DFT results

alpha-OsP₄, Mn_Os, 1 out of 6; HSE06 hybrid DFT; net spin moment of the cell 1 μB; largest spin moment on one atom 1.155 μB
MoWS₄ (space group Cm); HSE06@PBE; calculated widest gap near the Fermi level 1.426 eV; calculated gap between filled and empty levels 1.426 eV; vs experiment: MoWS4 (alloy, P63/mmc): band gap 1.4 eV (photoluminescence at ambient conditions)
ZrHf₃S₆Se₂ (space group P3m1), Zr_Hf× (site 3 of 3), supercell size: 36 atoms, reference: pure elements; rVV10; formation energy -0.03 eV
SrGe₂I₆ (space group C2/m); HSE06 hybrid DFT; calculated smallest direct gap 3.090 eV
FeIr3 (space group P4/mmm), Y substituting for Ir (site 2 of 2), 1 in 24; SOGGA; substitution energy 0.43 eV
Mo₃TaTi₂(11-20) surface (space group P3m1), 6.8 Å thick; SevenNet-l3i5 (machine-learned potential); surface energy 1.98 J/m²
PdPt₄Zr(0 1 0) surface (space group Cmcm), 17.8 Å thick; HSE06 hybrid DFT; calculated band gap 0.00 eV
CoSr₂Ge₂O₇ (space group P-42₁m), Co_Sr×, 48-atom host supercell; optPBE-vdW (remark: doubtful); calculated widest gap near the Fermi level 0.555 eV
MoTiW₂Se₈ (space group Pmm2), Wᵢ×, 24-atom host supercell; r2SCAN meta-GGA (remark: doubtful: the cells may differ in a second way, such as a distortion that only some of them made, so their differences needn't come from the stated change); density of states within about 0.4 eV of the Fermi level 0.354 states/eV per atom
Sb₃AsS₆ (space group P2₁/m); r2SCAN+D3(BJ) (remark: doubtful: it includes the strain energy of another functional's geometry); formation energy -0.25 eV per atom
Zn₂ZrSb(1 0 0) surface (space group I-4m2), 7.9 Å thick; r2SCAN meta-GGA; work function 4.05 eV
Sn₅Pd₂La₄(1 1 0) surface (space group C2/m), 8.6 Å thick; DFT (PBEsol); work function 3.83 eV
titanite-type CaGe₂O₅ (space group C2/c), C_Ge (6-fold site), 1 out of 8; DFT (PBEsol); substitution energy 4.46 eV
AgSrSi (space group P6₃/mmc), K_Sr, 1 out of 8; HSE06 hybrid DFT; substitution energy 2.15 eV
HfSc₅N₄ (space group C2/m); MACE-MPA-0 (machine-learned potential); formation energy -1.58 eV per atom
AlCr₃Mn₂Se₈ (space group R-3m), Mn_Cr×, 28-atom host supercell; mTASK; net spin moment of the cell 39 μB; largest spin moment on one atom 4.551 μB